Computed values

1. zircon-type PaGeO4: r2SCAN calculated direct gap Eg^dir 0.46 eV
2. ThAl4C4 (I4/m): r2SCAN calculated direct gap Eg^dir 0.57 eV
3. trigonal LiPbGaF6 (P-31c): r2SCAN calculated direct gap Eg^dir 5.71 eV
4. monoclinic Cs2P4S11 (C2): HSE06 calculated direct gap Eg^dir 2.89 eV
5. Ca2GaTaO6 (P21/c): PBE calculated direct gap Eg^dir 4.30 eV
6. monoclinic KLaGeS4 (P2_1): HSE06 calculated direct gap Eg^dir 3.54 eV; vs measured: band gap = 3.34 eV
7. double perovskite La2MgZrO6: HSE06 calculated direct gap Eg^dir 5.98 eV, density ρ 6.16 g/cc, energy above the lowest-energy combination of other phases 17 meV atom⁻¹
8. BaPdTe (P213): HSE06 calculated direct gap Eg^dir 1.47 eV